First-principles data

tetragonal PbPtO4 (I4_1md, No. 109) | MACE-MPA-0 (machine-learned potential) | volume: 13.1 A^3/atom
rhombohedral RhCo (R-3m, No. 166) | DFT (PBEsol) | volume: 12.2 A^3/atom
monoclinic Sr3Ca3HfO8 (C2/m, No. 12), uniaxial [001] strain of -1% | DFT (PBEsol) | calculated direct band gap: 3.789 eV
hexagonal MgZn5 (P-62m, No. 189) | vdW-DF-cx | density of electronic states g(E) within roughly 0.2 eV on either side of the Fermi level: 0.287 states/eV per atom
rhombohedral Te3As4 (R-3m, No. 166), uniaxial [0001] strain of +3% | rev-vdW-DF2 | volume: 26.5 A^3/atom
rhombohedral Rb2FeSe2O6 (R-3m, No. 166), fixed K2FeSe2O6 cell | PBEsol+DMFT | max. long-lived d moment (PM state): 3.857 μ_B | highest instantaneous on-site magnetic moment of the d electrons: 3.878 μ_B
orthorhombic CeNiAlGa3 (Cmcm, No. 63) | optB88-vdW+SOC | density of electronic states g(E) within roughly 0.4 eV on either side of the Fermi level: 1.404 states/eV per atom
monoclinic C3H5AuFAs (P2_1/m, No. 11) | SevenNet-l3i5+D3(BJ) (machine-learned potential) | volume: 9.4 A^3/atom
CsIBr (Cm), Cm order with 25% unlike pairs | DFT-LDA (remark: doubtful: it includes the strain energy of another functional's geometry) | E_form: -1.48 eV/atom
triclinic WO3 (P-1) | r2SCAN meta-GGA | conduction-band effective mass: 0.47 m_0; vs experiment: WO3 (P21/c): electron mass 0.9 m_e (298 K, approximate value)
tetragonal RbNaLiNiO2 (I-4m2, No. 119) | AM05 | density of electronic states g(E) within roughly 0.2 eV on either side of the Fermi level: 0.759 states/eV per atom | spin polarization ratio near the Fermi energy: -100 % | highest spin magnetic moment among all atomic sites: 0.747 μ_B
Ruddlesden–Popper Li2SrNb2O7 (I4/mmm, No. 139) | HSE06 hybrid DFT | calculated direct band gap: 3.509 eV
anatase TiO2 (I4_1/amd, No. 141) | r2SCAN meta-GGA | volume: 11.5 A^3/atom; vs experiment: volume 12.01 Å³/atom (diffraction)
monoclinic TlInCl6 (C2, No. 5), under biaxial strain of -2.4% in the (001) plane | mBEEF (remark: doubtful) | hole conductivity effective mass (directional harmonic mean): 2.385 m_0
triclinic CsRbAs2O5 (P1, No. 1) | MS-PBEl (remark: doubtful) | hole conductivity effective mass (directional harmonic mean): 4.059 m_0
cubic Ni2CoPb (F-43m, No. 216) | PBEsol+DMFT | max. long-lived d moment (PM state): 0.665 μ_B | highest instantaneous on-site magnetic moment of the d electrons: 1.488 μ_B | quasiparticle mass renormalization: 2.010